Computed values

With r2SCAN+D3(BJ), we obtain for orthorhombic NbW3Se8 in Pmm2 (uniaxially strained by -1% along [100]) an electronic density of states near the Fermi level (within about 0.4 eV) of 0.242 states/eV per atom, a strain energy per atom of 1.237 meV per atom and a uniaxial stress σ (positive in tension) of -1.890 GPa.

With vdW-DF-cx, we obtain for trigonal MgHgSe2 in P3m1 (uniaxially strained by -2.25% along [1-100]) a strain energy per atom of 1.489 meV per atom and a uniaxial stress σ (positive in tension) of -0.692 GPa.

Calculations on hexagonal ZnO in P6_3mc with PBE+D3 yield a volume of 12.3 Å3/atom.

Calculations on monoclinic InAlO3 in Cm with r2SCAN+rVV10 yield a calculated bandgap energy of 2.43 eV.

With PBEsol, we obtain for orthorhombic Co2NiSi6 in Immm (uniaxially strained by +1.5% along [001]) a longest Ni bond length in the first coordination shell of 2.342 Å and an avg. transverse strain εT of -0.429 %.

Calculations on orthorhombic WMo3S8 in Pmm2 (+0.75% biaxial strain parallel to (010)) with r2SCAN+D3(BJ) yield a longest W bond length in the first coordination shell of 2.409 Å and an out-of-plane strain ε⊥ for the (010) orientation of -0.282 %.

With PBE+D3(BJ), we obtain for SnGe2Si3N8 in Pm a volume of 12.0 Å3/atom.

Calculations on alpha-quartz SiO2 in P3121 (-1% uniaxial strain along [0001]) with PBE yield a volume of 12.5 Å3/atom. In experiments on unstrained SiO2 (P3221), the volume is 13.03 Å³/atom (diffraction).

With PBE, we obtain for L10 NiFe in P4/mmm (at 10 GPa) a net magnetic moment μ of 1.58 μ_B/atom. Experimentally, NiFe (alloy, Fm-3m) at ambient pressure has a saturation moment per atom of 1.64 μB (magnetic induction).

With GW (G0W0 from PBEsol), we obtain for cubic BaZrO3 in Pm-3m (-0.75% biaxial strain parallel to (001)) a calculated bandgap energy of 4.68 eV. As measured, unstrained BaZrO3 (cubic perovskite, Pm-3m) has a band gap of 5.3 eV.

With WC, we obtain for cubic TiTa in Pm-3m an electronic density of states near the Fermi level (within about 0.2 eV) of 1.958 states/eV per atom and a mean Fermi velocity ⟨vF⟩ of 3.818 10⁵ m/s.

With r2SCAN+D3(BJ), we obtain for trigonal Al4Se3S in P3m1 a volume of 24.1 Å3/atom.

With PET-OMat-S (machine-learned potential), we obtain for rhombohedral PbLaTi2O6 in R32 a volume of 12.5 Å3/atom.

Calculations on AlGaB2As4 in P-42m (on the lattice of AlGaB2P4) with LDA yield a minimum optical phonon frequency ω_min at the Γ point (imaginary modes negative) of 86.25 cm^-1.

Calculations on MgCdZn2O4 in Pm (+3.6% uniaxial strain along [010]) with PBE yield a strain energy per atom of 5.083 meV per atom and a uniaxial stress σ (positive in tension) of 3.482 GPa.

Calculations on hexagonal AlB3N4 in P-6m2 (at 2 GPa) with HSE06 yield a calculated smallest direct gap of 3.587 eV.